Simulation summary

According to SOGGA11, D022 VPt3 (space group I4/mmm) (+0.75% uniaxial strain along [110]) has a net magnetic moment μ of 0.00 Bohr magnetons per atom. Measurements on unstrained VPt3 (I4/mmm) find a saturation moment per atom of 0.025 μB (4.2 K, high-field magnetization to 150 kOe).